DFT results

According to PBEsol, Mg2SiGeN4 (space group Pc, No. 7) ((010)-plane biaxial strain: +1.5%) has an energy relative to the unstrained cell of 4.849 meV/atom and a mean in-plane stress, positive in tension of 4.625 GPa. According to PBE, InAlPSb (space group Pmm2) (+2% biaxial strain in the (001) plane) has a lowest optical phonon at the zone centre (negative if imaginary) of 66.60 cm⁻¹. At the WC level, BaC2 (space group R-3m) shows an energy relative to the I4/mmm structure of 20.94 meV/atom. According to PBE, ZrWN2 (space group P-6, No. 174) ((10-10)-plane biaxial strain: -1%) has a lattice constant c of 5.820 Å, a density of 10.73 g/cm³, a mean distance to the nearest neighbour of 2.098 Å, a shortest distance from N to its first shell of neighbours of 2.004 Å, a longest distance from N to its first shell of neighbours of 2.257 Å and a strain normal to the (10-10) plane of 0.762 %. At the PBE level, NbTi2Mo3N6 (space group P3m1, No. 156) (under 2.5 GPa) shows a density of states within about 0.4 eV of the Fermi level of 0.528 states/eV per atom. At the PBEsol level, ThSi2 (space group I4/mmm, No. 139) shows a formation energy of -0.37 eV per atom. When ThSi2 (I41/amd) is measured, the formation enthalpy is -167 kJ/mol (give or take 0.021, by direct synthesis calorimetry). According to PBE, ZrSi2O6 (space group C222) (+3% shear strain between [001] and [100]) has a mean distance to the nearest neighbour of 1.667 Å, a shortest distance from Si to its first shell of neighbours of 1.626 Å and a longest distance from Si to its first shell of neighbours of 1.633 Å. According to PBEsol, SmS (space group Fm-3m, No. 225) has a calculated band gap of 0.00 eV. In experiments on it, the band gap is 0.23 eV. According to EAM (force field), Ti2Ta (space group P3m1) has a volume of 17.9 Å³ per atom. At the MACE-MPA-0 (machine-learned potential) level, Ca2HgGa2O6 (space group R-3m, No. 166) (remark: without LO-TO splitting) shows a highest zone-center phonon of 729 cm⁻¹. According to PW91, a sheet of PtSSe (remark: doubtful) has an ionization energy of 6.39 eV. According to PBE+U, Ba2YFe3O7 (space group C2/m, No. 12) has a largest spin moment on one atom of 4.160 μB. According to AM05, LiFe2CuO6 (space group R32) (on the lattice of LiOs2CuO6) has a magnetic moment of 0.57 μB per atom. At the PBEsol level, PbZrO3 (space group P4mm, No. 99) (+3.6% (100) biaxial strain, out-of-plane dimension fixed) (remark: doubtful) shows a hole mass (harmonic mean over directions) of 0.617 m_e. According to HSE06@PBE, a nanosheet of Sn2SO (biaxially strained in plane by -1%) (remark: doubtful) has an electron affinity of 3.41 eV. According to LDA, Ru2Ir2Cu3Al7 (space group P4mm) (remark: doubtful: it includes the strain energy of another functional's geometry) has a formation energy of -0.55 eV per atom.